GGA-PBEsol predicts that CdIn4MgO8 (#216) (ε_[110] = -1%, uniaxial) has a ρ_calc of 6.427 g/cm^3, a mean distance to the closest neighbouring atom of 2.130 angstrom, a minimum first-shell coordination distance d_min of O of 2.062 angstrom, a maximum distance from O to its first-shell neighbors of 2.212 angstrom and a strain averaged over the two transverse directions of 0.331 %.

rev-vdW-DF2 predicts that CuMgO2 (#99) has a ρ_calc of 4.901 g/cm^3, a mean distance to the closest neighbouring atom of 1.988 angstrom, a cell parameter a of 3.764 angstrom, a cell parameter along the c axis of 2.867 angstrom and an avg. NN distance at the Cu site (4 neighbors) of 1.883 angstrom.

GGA-PBE gives AlGa2In3Sb6 (#8) a ρ_calc of 5.179 g/cm^3, a mean distance to the closest neighbouring atom of 2.738 angstrom, a cell parameter a of 16.85 angstrom, a unit-cell edge length b of 4.529 angstrom, a cell parameter along the c axis of 10.84 angstrom and an interaxial angle β in the conventional cell of 105.9 degrees.

GGA-PBE predicts that TiWN2 (P3m1) has a ρ_calc of 9.019 g/cm^3, a mean distance to the closest neighbouring atom of 1.950 angstrom, a cell parameter a of 3.060 angstrom, a cell parameter along the c axis of 5.897 angstrom and an avg. NN distance at the W site (4 neighbors) of 2.088 angstrom.

GGA-PBE predicts that CdSiN2 (R3m) has a ρ_calc of 5.575 g/cm^3, a mean distance to the closest neighbouring atom of 1.846 angstrom, a cell parameter a of 3.169 angstrom, a cell parameter along the c axis of 17.32 angstrom and an avg. NN distance at the Cd site (4 neighbors) of 2.210 angstrom.

GGA-PBEsol predicts that AlGa3P4 (#215) has a ρ_calc of 3.702 g/cm^3, a mean distance to the closest neighbouring atom of 2.358 angstrom, a cell parameter a of 5.446 angstrom and an avg. NN distance at the P site (4 neighbors) of 2.358 angstrom.

GGA-PBE gives Au (#229) a ρ_calc of 17.88 g/cm^3, a mean distance to the closest neighbouring atom of 2.875 angstrom, a cell parameter a of 3.320 angstrom and an avg. NN distance at the Au site (8 neighbors) of 2.875 angstrom. As measured, Au (Fm-3m) has a density of 19.3 g/cm³ (pure).

GGA-PBEsol gives AgAl2Co (#123) (AFM, alternating (110) planes) a ρ_calc of 6.754 g/cm^3 and a mean distance to the closest neighbouring atom of 2.538 angstrom.

GGA-PBE predicts that AsCa2O6V (#87) has a ρ_calc of 4.533 g/cm^3, a mean distance to the closest neighbouring atom of 1.991 angstrom, a cell parameter a of 5.349 angstrom, a cell parameter along the c axis of 7.734 angstrom and an avg. NN distance at the As site (6 neighbors) of 1.871 angstrom.

GGA-PBEsol predicts that O6Sr2TiZr (#87) has a ρ_calc of 5.340 g/cm^3, a mean distance to the closest neighbouring atom of 2.099 angstrom, a cell parameter a of 5.619 angstrom, a cell parameter along the c axis of 8.084 angstrom and an avg. NN distance at the Zr site (6 neighbors) of 2.078 angstrom.

r²SCAN gives C2GePb3 (#156) a ρ_calc of 8.639 g/cm^3, a mean distance to the closest neighbouring atom of 2.419 angstrom, a cell parameter a of 3.769 angstrom, a cell parameter along the c axis of 22.44 angstrom and a Pb-site bond distance averaged over the first neighbor shell of 2.458 angstrom.

GGA-PBEsol predicts that Cd2Mg3O5 (I-4m2) has a ρ_calc of 4.635 g/cm^3, a mean distance to the closest neighbouring atom of 2.045 angstrom, a cell parameter a of 3.369 angstrom and an avg. NN distance at the Mg site (4 neighbors) of 1.989 angstrom.

GGA-PBEsol gives CdF8Mg3 (#47) a ρ_calc of 3.849 g/cm^3, a mean distance to the closest neighbouring atom of 2.011 angstrom, a cell parameter a of 3.149 angstrom, a unit-cell edge length b of 6.785 angstrom, a cell parameter along the c axis of 6.810 angstrom and an avg. NN distance at the Cd site (6 neighbors) of 2.177 angstrom.

GGA-PBEsol predicts that AlCN2 (P63/mmc) has a ρ_calc of 3.125 g/cm^3, a mean distance to the closest neighbouring atom of 1.467 angstrom, a cell parameter a of 2.943 angstrom, a cell parameter along the c axis of 9.491 angstrom and an avg. NN distance at the Al site (6 neighbors) of 2.018 angstrom.

GGA-PBEsol predicts that MoNiP (#189) has a ρ_calc of 8.052 g/cm^3, a mean distance to the closest neighbouring atom of 2.418 angstrom, a cell parameter a of 6.408 angstrom, a cell parameter along the c axis of 3.230 angstrom and an avg. NN distance at the Ni site (11 neighbors) of 2.648 angstrom. Experiment gives it a density of 8.26 g/cm³ (ordered Fe2P (C22) type, measured density) and a = 5.858, c = 3.668 Å (Fe2P type, 298 K, powder X-ray diffraction).

GGA-PBEsol gives HfPtSi (#216) a ρ_calc of 12.13 g/cm^3, a mean distance to the closest neighbouring atom of 2.614 angstrom, a cell parameter a of 6.036 angstrom and an avg. NN distance at the Hf site (4 neighbors) of 2.614 angstrom.

GGA-PBE predicts that Mn2AuGe (P4/mmm) has a ρ_calc of 10.05 g/cm^3, a mean distance to the closest neighbouring atom of 2.716 angstrom, a cell parameter a of 3.244 angstrom, a cell parameter along the c axis of 5.957 angstrom and an avg. NN distance at the Ge site (10 neighbors) of 2.754 angstrom.

GGA-PBEsol predicts that HfO8VZr2 (#115) has a ρ_calc of 7.098 g/cm^3, a mean distance to the closest neighbouring atom of 2.028 angstrom, a cell parameter a of 3.517 angstrom, a cell parameter along the c axis of 10.21 angstrom and an avg. NN distance at the V site (4 neighbors) of 1.981 angstrom.

GGA-PBEsol gives B2O6PbSn (#148) a ρ_calc of 6.093 g/cm^3, a mean distance to the closest neighbouring atom of 1.567 angstrom, a cell parameter a of 4.979 angstrom, a cell parameter along the c axis of 16.89 angstrom and an avg. NN distance at the Sn site (6 neighbors) of 2.063 angstrom.

GGA-PBE predicts that A15 Mo3Si (biaxial ε∥ = -3%, (110) plane) has a ρ_calc of 9.214 g/cm^3, a mean distance to the closest neighbouring atom of 2.486 angstrom, a minimum first-shell coordination distance d_min of Mo of 2.378 angstrom, a maximum distance from Mo to its first-shell neighbors of 3.035 angstrom and a (110) out-of-plane strain of 2.672 %. In experiments on unstrained Mo3Si (cubic, Pm-3n), the density is 8.97 g/cm³ (theoretical density).

GGA-PBEsol gives C6HfNbW4 (#156) a ρ_calc of 13.99 g/cm^3, a mean distance to the closest neighbouring atom of 2.183 angstrom, a cell parameter a of 3.115 angstrom, a cell parameter along the c axis of 15.24 angstrom and an avg. NN distance at the W site (6 neighbors) of 2.182 angstrom.

GGA-PBEsol gives ZrNiAl-type LaPdSn a ρ_calc of 8.694 g/cm^3, a mean distance to the closest neighbouring atom of 2.928 angstrom, a cell parameter a of 7.590 angstrom, a cell parameter along the c axis of 4.181 angstrom and an avg. NN distance at the Pd site (9 neighbors) of 2.998 angstrom.

PBE+D3(BJ) gives Hf2S2SeTe (#156) a ρ_calc of 7.345 g/cm^3, a mean distance to the closest neighbouring atom of 2.653 angstrom, a cell parameter a of 3.580 angstrom, a cell parameter along the c axis of 12.78 angstrom and an avg. NN distance at the Hf site (6 neighbors) of 2.677 angstrom.

GGA-PBEsol predicts that Ga2InLuO6 (#164) has a ρ_calc of 7.490 g/cm^3, a mean distance to the closest neighbouring atom of 1.988 angstrom, a cell parameter a of 3.372 angstrom, a cell parameter along the c axis of 11.82 angstrom and an avg. NN distance at the In site (6 neighbors) of 2.202 angstrom.

GGA-PBE gives ferrite (Fe) a ρ_calc of 8.062 g/cm^3, a mean distance to the closest neighbouring atom of 2.463 angstrom, a cell parameter a of 2.844 angstrom and an avg. NN distance at the Fe site (8 neighbors) of 2.463 angstrom. As measured, Fe (Im-3m) has a density of 7.86 g/cm³ (bc cubic, 293 K) and a = 2.86 Å (bcc, 298 K).

GGA-PBEsol gives BaO6PbZr2 (#107) a ρ_calc of 7.078 g/cm^3, a mean distance to the closest neighbouring atom of 2.184 angstrom, a cell parameter a of 5.891 angstrom, a cell parameter along the c axis of 8.423 angstrom and an avg. NN distance at the Zr site (5 neighbors) of 2.077 angstrom.

GGA-PBE gives rock-salt ZrC (Fm-3m) a ρ_calc of 6.571 g/cm^3, a mean distance to the closest neighbouring atom of 2.354 angstrom, a cell parameter a of 4.708 angstrom and an avg. NN distance at the Zr site (6 neighbors) of 2.354 angstrom. In experiments on it, the density is 6.7 g/cm³ (fcc) and a = 4.693 Å.

PBE+D3(BJ) predicts that MgO (Fm-3m) has a ρ_calc of 3.594 g/cm^3 and a cell parameter a of 4.208 angstrom. As measured, it has a density of 3.58 g/cm³ (magnesia) and a = 4.2 Å (fcc).

GGA-PBE predicts that Pb4SSeTe2 (Pm) (at 0.5 GPa) has a ρ_calc of 6.400 g/cm^3, a mean distance to the closest neighbouring atom of 2.908 angstrom and an avg. NN distance at the Pb site (4 neighbors) of 3.066 angstrom.

GGA-PBE gives CoCrNa2O4 (#164) a ρ_calc of 4.521 g/cm^3, a mean distance to the closest neighbouring atom of 2.086 angstrom, a cell parameter a of 2.971 angstrom, a cell parameter along the c axis of 10.61 angstrom and an avg. NN distance at the Cr site (6 neighbors) of 2.016 angstrom.

GGA-PBE gives L21 CuRh2Sn a ρ_calc of 10.72 g/cm^3, a mean distance to the closest neighbouring atom of 2.692 angstrom, a cell parameter a of 6.218 angstrom and an avg. NN distance at the Cu site (8 neighbors) of 2.692 angstrom. Experiment gives CuRh2Sn (Fm-3m) a = 6.146 Å (L21 Heusler, powder, 298 K).

GGA-PBE gives C15 NaPt2 a ρ_calc of 12.61 g/cm^3, a mean distance to the closest neighbouring atom of 2.834 angstrom, a cell parameter a of 7.579 angstrom and an avg. NN distance at the Na site (16 neighbors) of 3.177 angstrom. In the lab, it shows a = 7.48 Å (C15 Cu2Mg type).